DFT results

DFT-PBE run on monoclinic CdMnO₂ (space group #12), -0.8% axial strain in the [100] direction finished: V/N = 12.3 Å^3/atom
DFT-HSE06 run on monoclinic Bi₄Se₃Te₃ (space group #6), +0.5% biaxial strain parallel to (001) finished: computed lowest direct band-gap energy E_dir = 1.101 eV
PBE+U run on orthorhombic SrV₂Ta₂O₉ (space group #36) finished: maximum site-projected spin moment = 1.930 Bohr magnetons
DFT-PBE run on monoclinic FeNi₅O₆ (space group #12) (remark: not the ground state) finished: ΔHf = -0.55 eV/atom
DFT-PBE run on rhombohedral InScO₃ (space group #146) finished: C33 = 166.2 GPa, C44 = 48.20 GPa
DFT-r2SCAN run on tetragonal Cs₂Pb₂Cl₃Br₃ (space group #115) finished: mh* (harmonic average over directions) = 0.195 m0
DFT-r2SCAN run on triclinic LiGaMo₂O₈ (space group #2), -3.6% biaxial strain parallel to (010) (remark: without LO-TO splitting) finished: ω_max(Γ) = 1004 cm^-1
MACE-MPA-0 (machine-learned potential) run on tetragonal CuS (space group #131), -3% axial strain in the [110] direction finished: ΔE vs. the undeformed cell = 1.025 meV atom⁻¹, uniaxial stress (tension positive) = -0.593 GPa
DFT-PBEsol run on NiAs-type SnCu (space group P63/mmc), at 6 GPa finished: length of lattice vector a = 4.040 Å, unit cell dimension c = 4.895 Å, ρ = 8.747 g/cm3, nearest-neighbor distance averaged over all atoms = 2.541 Å, shortest center-to-vertex distance in the Sn coordination polyhedron = 2.634 Å, longest Sn bond length in the first coordination shell = 2.634 Å; vs lab value: SnCu (NiAs type, P63/mmc) at ambient pressure: a = 4.198, c = 5.096 Å
DFT-PBE run on tetragonal Sr₂TiSnO₆ (space group #87), +1% axial strain in the [001] direction finished: ΔE vs. the undeformed cell = 0.815 meV atom⁻¹, uniaxial stress (tension positive) = 2.135 GPa
DFT-r2SCAN run on Ag (space group R-3m), -1.5% uniaxial strain along [1-100] (remark: doubtful) finished: ΔE vs. the undeformed cell = 1.190 meV atom⁻¹
DFT-PBEsol run on delta-WC, under an applied pressure of 4 GPa finished: V/N = 10.2 Å^3/atom; vs lab value: WC (P-6m2) at ambient pressure: volume = 10.32 Å³/atom (diffraction)
HSE06@PBE run on AgBiCl₄, nanosheet finished: computed band gap = 3.14 eV
MACE-MPA-0 (machine-learned potential) run on monoclinic Lu₄AlNbO₁₀ (space group #9) finished: ΔHf = -3.45 eV/atom
DFT-PBE run on trigonal InScN₂ (space group #156) finished: effective mass of electrons = 0.20 m0
DFT-PBE run on hexagonal Mn₂OS (space group #187), under an applied pressure of 10 GPa finished: magnetic moment = 1.30 μ_B/atom
PBE0 run on trigonal MgZn₃S₂Se₂ (space group #156) finished: computed band gap = 3.34 eV
DFT-PBE run on V2NbC3 (space group P-3m1) finished: computed band gap = 0.00 eV
SCAN run on trigonal Mo₃TaS₆Se₂ (space group #156) finished: density of states within about 0.4 eV of the Fermi energy = 0.172 states/eV per atom
SevenNet-0 (machine-learned potential) run on hexagonal Ag₂BiSb (space group #187) finished: ΔHf = 0.11 eV/atom
MACE-MPA-0 (machine-learned potential) run on tetragonal Ru₂CoNiSi₈ (space group #99) finished: V/N = 14.1 Å^3/atom
DFT-PBEsol run on CdSnS₃, nanosheet, +1.5% in-plane biaxial strain finished: computed band gap = 0.00 eV
PBE+D3(BJ) run on trigonal CuInI₄ (space group #164), -1.2% biaxial strain parallel to (0001) finished: lattice strain Δd/d0 of the (0001) planes = 1.264 %
HSEsol run on Ga₂SeTe₂, nanosheet (remark: doubtful: this k-mesh is coarse for a metal) finished: work function Φ = 5.24 eV
r²SCAN+rVV10 run on Cr2OSBr2 (space group Pmm2) finished: V/N = 20.2 Å^3/atom
rev-vdW-DF2 run on trigonal VSeTe (space group #164), using the MoSeTe cell parameters finished: total density of states (TDOS) at EF = 0.216 states/eV per atom, near-EF spin polarization = -47.91 %, maximum site-projected spin moment = 0.838 Bohr magnetons
DFT-PBEsol run on orthorhombic Ga₄Al₂P₅As (space group #25) finished: ΔHf = -0.44 eV/atom
r²SCAN+rVV10 run on monoclinic Nb₃IrSi₄ (space group #6) finished: density of states within about 0.2 eV of the Fermi energy = 0.488 states/eV per atom
EAM (force field) run on trigonal Ag₂CuAl (space group #156), -1.6% axial strain in the [11-20] direction finished: ΔE vs. the undeformed cell = 1.416 meV atom⁻¹, uniaxial stress (tension positive) = -1.839 GPa
DFT-PBEsol run on orthorhombic MnFeNiO₄ (space group #74) finished: density of states within about 0.4 eV of the Fermi energy = 0.355 states/eV per atom, maximum site-projected spin moment = 3.402 Bohr magnetons
B3LYP run on MgO finished: computed lowest direct band-gap energy E_dir = 6.665 eV; vs lab value: band gap = 7.7 eV (approximate)
DFT (LDA) run on LaNdO3 (space group P3m1), +1.6% biaxial strain in the (0001) plane, other dimensions held finished: maximum site-projected spin moment = 2.812 Bohr magnetons, ΔE vs. the undeformed cell = 7.936 meV atom⁻¹, mean biaxial stress (tension positive) = 5.548 GPa